DFT results

DFT-PBEsol predicts that As₅In₅SbZn (space group Fmm2) (widely separated impurity pair) has a theoretical gap between filled and empty levels of 0.000 eV. DFT-HSE06 predicts that chalcopyrite As₂SiZn has a theoretical widest gap near the Fermi level of 1.790 eV and a theoretical gap between filled and empty levels of 1.790 eV. Experimentally, it has a band gap of 1.7 eV. DFT-HSE06 gives AuBa₂Sr (space group P4/mmm) a density of states within about 0.4 eV of the Fermi level of 0.891 states/eV per atom. DFT-PBEsol predicts that Ta3Fe7CoSn (space group R3m) has a net moment of 0.9 μB per atom. DFT-HSE06 gives AlMg₃Pt₂Y₃ (space group P-62m) a theoretical band gap of 0.0 eV. DFT (LDA) gives PdS₈Ti₄ (110) (space group I-4m2) (9.9 Å slab) (remark: doubtful: it includes the strain energy of another functional's geometry) a surface energy of 0.5 J/m². DFT-PBEsol predicts that Ni2CuSn4 (space group R-3m) has a volume of 18 Å³ per atom. DFT-PBEsol gives a neutral Ga vacancy in Cr3GaC (space group Cmcm) (30-atom cell) (remark: doubtful) a density of states within about 0.4 eV of the Fermi level of 0.987 states/eV per atom, a spin polarisation near the Fermi level of 5.54 %, a net spin moment of the cell of 3.153 μB and a largest spin moment on one atom of 0.953 μB. DFT-HSE06 predicts that As₃CuSn₂ (010) (space group Cc) (12.4 Å slab) (remark: doubtful: it includes the strain energy of another functional's geometry) has a surface energy of 0.6 J/m². DFT-PBEsol gives AsAuEu (space group P6₃/mmc) a volume of 23 Å³ per atom. DFT (LDA) gives a two-dimensional crystal of Cl₆MgV₂ (space group C2/m) (1 layer thick) (remark: not the ground state) a theoretical band gap of 1.0 eV. GFN1-xTB (tight binding) gives NbS (space group P-3m1) a density of states within about 0.4 eV of the Fermi level of 1.749 states/eV per atom. DFT (LDA) predicts that a neutral As vacancy (site 1 of 2) in Ga3N2As (space group P3m1) (36-atom cell) has a density of states within about 0.4 eV of the Fermi level of 0.072 states/eV per atom. DFT-r2SCAN gives IrCoRhAl4 (space group Amm2) a density of states within about 0.4 eV of the Fermi level of 0.385 states/eV per atom, a shear modulus (Hill average) of 91.08 GPa, a Young's modulus (Hill average) of 233.6 GPa, an energy of mixing from IrRh2Al4 and IrCo2Al4 in the Cmmm structure of 5.356 meV/atom, a Poisson's ratio (Hill average) of 0.283 and a longitudinal speed of sound in a polycrystal of 6.219 km/s. HSE06+D3(BJ) predicts that neutral Vac_Hf (site 2 of 3) in Hf₃S₄Te₂ (space group P3m1) (supercell size: 36 atoms, reference: pure elements) (remark: doubtful: it includes the strain energy of another functional's geometry) has a defect formation energy of 7.9 eV. DFT-PBEsol predicts that Ti5Al2C3 (space group R-3m) has a density of states within about 0.4 eV of the Fermi level of 0.352 states/eV per atom.